Calculated properties

| formula | space group | case | functional | atomic volume [Å^3/atom] | experiment |
|---|---|---|---|---|---|
| NbAs2 | C2/m | started as C2 | PBEsol | 18 | volume 18.01 Å³/atom (295 K, diffraction) |
| Co6ZnGeC2 | P4/mmm | +1.6% biaxial strain in the (001) plane | r²SCAN | 10 | - |
| tetragonal NiCuAl₂ | P4/mmm, No. 123 | - | PET-OMat-S (machine-learned potential) | 13 | - |
| W3MoS8 | P-6m2 | -4.5% biaxial strain in the (0001) plane | PET-MAD-S 1.6+D3(BJ) (machine-learned potential) | 17 | - |